First-principles data

Q: What does DFT-HSE06 give for substitutional zinc on the aluminum site (Zn_Al) in orthorhombic La5Pd2Al [Fmmm, #69] (substituted fraction x = 1/4)?
A: The ΔE_sub is 0.43 eV.

Q: What does PBEsol+DMFT give for tetragonal Cr2As [P4/nmm, #129]?
A: The largest long-lived d-shell local moment in the paramagnetic state is 1.224 μ_B, the highest instantaneous on-site magnetic moment of the d electrons is 2.377 μ_B and the m*/m_band is 2.228.

Q: What does r2SCAN+D3(BJ) give for trigonal AlSiS3 [P-31m, #162]?
A: The CBM effective mass is 0.43 m₀.

Q: What does HISS give for the (100) surface plane of monoclinic Y4CuIn [P21/m, #11] (t_film = 10.4 Å)?
A: The calculated band gap is 0.00 eV.

Task: estimate the SCAN+rVV10 result for a neutral Zn vacancy (site 3 of 4) in Mg4Zn4S7Se [Pm] (32-atom cell).
Answer: calculated width of the largest electronic gap close to EF 1.635 eV and calculated E_LUMO − E_HOMO 0.384 eV

Task: estimate the MS-PBEl result for tetragonal Zr2ZnIn [P4/mmm, #123].
Answer: calculated band gap 0.00 eV

Q: What does DFT-PBEsol give for TiAlIr2Co8 [P-4m2] (remark: doubtful)?
A: The spectral reflectance at 589 nm is 61.89 %, the refractive index at a wavelength of 589 nm is 3.399, the imaginary refractive index (589 nm) is 4.041, the refractive index at a wavelength of 193 nm is 1.290 and the imaginary refractive index (193 nm) is 2.020.

Task: estimate the GAM result for monoclinic BiSbAs2Se2 [C2/m, #12] (remark: doubtful: it includes the strain energy of another functional's geometry).
Answer: ΔEf 0.01 eV/atom

Task: estimate the r2SCAN+rVV10 result for substitutional iron on the tantalum site (Fe_Ta) in thoreaulite (Ta2SnO6) (substituted fraction x = 1/8).
Answer: net magnetic moment of the simulation cell (spin only) 3 μ_B

Q: What does DFT-HSE06 give for neutral antisite ruthenium on the silicon sublattice (Ru_Si) (next to 3 Ru and 6 Ta) in monoclinic TaRuSi [P21/m, #11] (supercell size: 36 atoms, reference: pure elements) (remark: doubtful: it includes the strain energy of another functional's geometry)?
A: The defect formation energy is 2.78 eV.

Q: What does PBEsol+D3(BJ) give for the (001) surface of CdGa2GeO6 [C2/c] (7.9 Å film) (remark: doubtful: it includes the strain energy of another functional's geometry)?
A: The specific surface energy is 1.47 J/m^2.

Task: estimate the optPBE-vdW result for a neutral Cu vacancy in Hf4PdCu [Cmmm] (36-atom cell).
Answer: D(E) averaged from about 0.4 eV below to about 0.4 eV above EF 0.664 states/eV per atom

Task: estimate the DFT-PBEsol result for Rh4Co4Hg4AlGa3 [P-43m].
Answer: magnetization M 0.05 μ_B/atom

Task: estimate the LDA (VWN) result for Ir8Ni [I4/mmm].
Answer: D(E) averaged from about 0.2 eV below to about 0.2 eV above EF 1.112 states/eV per atom

Task: estimate the DFT-PBEsol result for tetragonal YPd2Zn4 [P42/mnm, #136] (remark: without LO-TO splitting).
Answer: highest phonon wavenumber at q = 0 (without LO–TO splitting) 225 cm-1

Q: What does DFT-HSE06 give for the (010) surface plane of orthorhombic Rb2PdO2 [Cmc21, #36] (t_film = 22.3 Å)?
A: The specific surface energy is 0.57 J/m^2.

Task: estimate the r2SCAN+rVV10 result for monoclinic SbVS4 [C2/m, #12].
Answer: magnetization M 0.29 μ_B/atom

Task: estimate the DFT-HSE06 result for NaLiPo [P4/nmm].
Answer: calculated width of the largest electronic gap close to EF 1.915 eV and calculated E_LUMO − E_HOMO 1.915 eV

Task: estimate the DFT-r2SCAN result for a thin (110)-oriented layer of LaSc2Al3 (with a thickness of about 12 Å, orientation given in the ordered crystal's own axes).
Answer: calculated band gap 0.00 eV

Task: estimate the DFT-PBEsol result for the (001) surface plane of monoclinic Sr3Au2Sn2 [C2/m, #12] (t_film = 22.7 Å).
Answer: calculated band gap 0.00 eV

Task: estimate the DFT-r2SCAN result for the (11-20) surface plane of rhombohedral BaPt2In [R-3m, #166] (t_film = 4.6 Å).
Answer: E_vac − EF 3.69 eV

Task: estimate the WC result for the (001) surface of AlP [P42/mnm] (15.6 Å film).
Answer: conduction band minimum below the vacuum level 3.86 eV

Task: estimate the DFT-HSE06 result for the (010) surface plane of monoclinic CdZnSeTe [Cc, #9] (t_film = 4.3 Å).
Answer: VBM depth below vacuum 6.16 eV

Task: estimate the DFT-r2SCAN result for a neutral germanium vacancy defect (Vac_Ge) in rhombohedral Mn4GaGe3 [R3, #146] (supercell size: 32 atoms, reference: pure elements) (remark: doubtful: it includes the strain energy of another functional's geometry).
Answer: defect formation energy 1.16 eV

Task: estimate the HSE03 result for the (110) surface of Co2Pt2NiAl [P4mm] (5.7 Å film).
Answer: E_vac − EF 4.70 eV

Q: What does MS-B86bl give for Mg4ScTi3Rh4Pt4 [P-42m] (remark: doubtful: it includes the strain energy of another functional's geometry)?
A: The ΔE_mix vs. P-42m MgScRhPt and P-42m MgTiRhPt is -5.817 meV/atom.

Task: estimate the DFT-r2SCAN result for triclinic BaCuO4 [P-1, #2] (remark: doubtful).
Answer: CBM effective mass 2.34 m₀

Q: What does PET-OMAD-S (machine-learned potential) give for the (101) surface plane of tetragonal Ru4RhAl5 [P4/mmm, #123] (t_film = 8.7 Å)?
A: The specific surface energy is 2.63 J/m^2.

Q: What does DFT-HSE06 give for monoclinic Ag4TeSe3S2 [Cm, #8] (remark: doubtful: it includes the strain energy of another functional's geometry)?
A: The ΔEf is 0.01 eV/atom.

Task: estimate the DFT-r2SCAN result for orthorhombic Ti3Ir2CoIn2Al [Amm2, #38].
Answer: magnetization M 0.04 μ_B/atom

Task: estimate the HSE03 result for cubic AgAl [Pm-3m, #221].
Answer: average volume per atom 16.9 Å³/atom
In experiments on AgAl (R-3m), the volume is 17.18 Å³/atom (diffraction).

Q: What does DFT-HSE06 give for the (100) surface plane of tetragonal Hf4CoBi2 [I4/mcm, #140] (t_film = 10.9 Å) (remark: doubtful: it includes the strain energy of another functional's geometry)?
A: The specific surface energy is 1.26 J/m^2.